Calculated properties

Q: What does MACE-MPA-0 (machine-learned potential) give for ZrHf₃Si₄ (Pc, monoclinic)?
A: The bulk modulus is 158 GPa.

Task: estimate the LAK result for B2 ScIr (Pm-3m).
Answer: volume 17.1 Å³ per atom
In the lab, it shows a volume of 16.48 Å³/atom (diffraction).

Q: What does MACE-MPA-0 (machine-learned potential) give for Ba2ZrTiO6 (P4/mmm) (+1.2% biaxial strain in the (001) plane)?
A: The volume is 14.5 Å³ per atom.

Task: estimate the TPSS result for elemental antimony (P4/mmm, tetragonal).
Answer: volume 29.6 Å³ per atom
Experiment gives Sb (R-3m) a volume of 29.99 Å³/atom (78 K, diffraction).

Task: estimate the LDA result for hexagonal nickel monoselenide (P6₃/mmc, hexagonal).
Answer: volume 14.4 Å³ per atom
Measurements on it find a volume of 15.51 Å³/atom (diffraction).

Q: What does PET-OMAD-S (machine-learned potential) give for CoIrNi₂Si₈ (R3̄m, rhombohedral) (-1% [0001] uniaxial strain)?
A: The volume is 13.4 Å³ per atom.

Task: estimate the SevenNet-l3i5 (machine-learned potential) result for PbSi₂Ge₃ (I4̄m2, tetragonal) (remark: without LO-TO splitting).
Answer: highest zone-center phonon 348 cm⁻¹

Q: What does rVV10 give for ScGe₂GaS₅ (P3m1, trigonal)?
A: The density is 3.749 g/cm³, the mean distance to the nearest neighbour is 2.583 Å, the lattice constant a is 3.764 Å, the lattice constant c is 15.17 Å and the mean distance from the S site to its first shell of neighbours is 2.628 Å.

Task: estimate the SevenNet-0 (machine-learned potential) result for L12-ordered Fe₃Pt (remark: without LO-TO splitting).
Answer: highest zone-center phonon 220 cm⁻¹

Q: What does r2SCAN give for HfTiTaN₃ (P3m1, trigonal)?
A: The volume is 10.6 Å³ per atom.

Task: estimate the PBE result for vanadium(IV) oxide (I4/m, tetragonal) (FM spin arrangement).
Answer: largest spin moment on one atom 1.040 μB

Task: estimate the vdW-DF2 result for NaIO₂F₂ (Cmcm, orthorhombic) (remark: doubtful).
Answer: electron effective mass 1.76 electron masses

Q: What does PBE give for H₂ZrMoO₆ (R3̄, rhombohedral)?
A: The hole mass (harmonic mean over directions) is 0.718 m_e.

Q: What does HSE06@PBE give for BiSbTe₃ (P3m1, trigonal) (0.5 GPa)?
A: The calculated smallest direct gap is 0.466 eV.

Q: What does revPBE give for BST 50/50 (P4/mmm, tetragonal) (-2.4% (100) biaxial strain)?
A: The calculated smallest direct gap is 1.942 eV.
In experiments on BaSrTi2O6 (alloy, Pm-3m), the smallest direct gap is 3.96 eV (film, optical transmittance).

Q: What does PBEsol give for YScTa₂O₈ (P2, monoclinic) (+1% [010] uniaxial strain)?
A: The lattice constant a is 4.935 Å, the lattice constant b is 5.702 Å, the lattice constant c is 5.171 Å, the density is 7.128 g/cm³, the mean distance to the nearest neighbour is 1.965 Å and the shortest distance from Ta to its first shell of neighbours is 1.891 Å.

Task: estimate the MACE-MPA-0 (machine-learned potential) result for PbTiO3 (Amm2) (+2% biaxial strain in the (001) plane, other dimensions held).
Answer: energy relative to the unstrained cell 9.826 meV/atom and mean in-plane stress, positive in tension 5.704 GPa

Task: estimate the PET-OMAD-S (machine-learned potential) result for pyrite-type zinc diselenide (Pa3̄, cubic).
Answer: bulk modulus 63 GPa

Q: What does r2SCAN give for GeSiO₄ (Cmmm, orthorhombic) ([001]–[010] shear strain: +1.5%)?
A: The energy relative to the unstrained cell is 1.032 meV/atom and the shear stress is 2.588 GPa.

Q: What does LDA give for PbSi₅Ge₄C₂ (Cm, monoclinic) (+0.5% (001) biaxial strain)?
A: The calculated band gap is 0.00 eV.

Q: What does PBEsol give for RuCo₃ (C2/m, monoclinic)?
A: The magnetic moment is 1.16 μB per atom.

Task: estimate the PBE result for AgYS₂ (R3̄m, rhombohedral).
Answer: density 5.024 g/cm³, mean distance to the nearest neighbour 2.769 Å, lattice constant a 4.020 Å, lattice constant c 18.48 Å and mean distance from the Ag site to its 6 nearest neighbours 2.821 Å

Q: What does GFN1-xTB (tight binding) give for Sn₄Ge₇Si (P3m1, trigonal) (-0.8% (0001) biaxial strain)?
A: The energy relative to the unstrained cell is 1.162 meV/atom and the mean in-plane stress, positive in tension is -0.821 GPa.

Task: estimate the r2SCAN result for Al₂RuFeO₆ (C2/m, monoclinic).
Answer: density of states within about 0.2 eV of the Fermi level 0.352 states/eV per atom, spin polarisation near the Fermi level -37.13 % and largest spin moment on one atom 3.746 μB

Q: What does PBE+D3(BJ) give for a sheet of Bi2Te3?
A: The calculated band gap is 1.05 eV.

Q: What does GFN1-xTB (tight binding) give for Ge₅Si (Imm2, orthorhombic) (-3% [100] uniaxial strain)?
A: The energy relative to the unstrained cell is 7.116 meV/atom and the uniaxial stress, positive in tension is -3.206 GPa.

Task: estimate the PBE result for TiNbAl₂ (P4/mmm, tetragonal).
Answer: density of states within about 0.2 eV of the Fermi level 0.675 states/eV per atom, Drude plasma energy (mean over directions) 4.926 eV, Drude plasma energy (in the basal plane) 4.867 eV, Drude plasma energy (along c) 5.042 eV, resistivity times mean free path, ρλ (mean over directions) 10.56 10⁻¹⁶ Ω m² and resistivity times mean free path, ρλ (in the basal plane) 10.23 10⁻¹⁶ Ω m²

Task: estimate the SevenNet-0 (machine-learned potential) result for α-quartz germanium(IV) oxide.
Answer: energy relative to the P6222 structure -54.03 meV/atom

Q: What does PBEsol give for HfZrC2 (P4/mmm)?
A: The volume is 12.5 Å³ per atom.

Q: What does non-SCC DFTB (tight binding) give for carbon (Fd3̄m, cubic) (+3% [001] uniaxial strain)?
A: The volume is 5.8 Å³ per atom.
When unstrained C (Fd-3m) is measured, the volume is 5.67 Å³/atom (diffraction).

Q: What does PBE+D3(BJ) give for GeSi₄C₇ (P6̄, hexagonal) ([112̄0]–[11̄00] shear strain: +2.25%) (remark: doubtful: the gap is so narrow that the bands may be inverted)?
A: The electron effective mass is 0.07 electron masses.

Task: estimate the PET-MAD-S 1.6 (machine-learned potential) result for Nb₃Te₄ (P6₃/m, hexagonal).
Answer: shear modulus (Hill average) 30.30 GPa, Young's modulus (Hill average) 76.53 GPa, elastic constant C11 70.97 GPa, elastic constant C12 36.03 GPa, elastic constant C13 42.95 GPa and elastic constant C33 114.1 GPa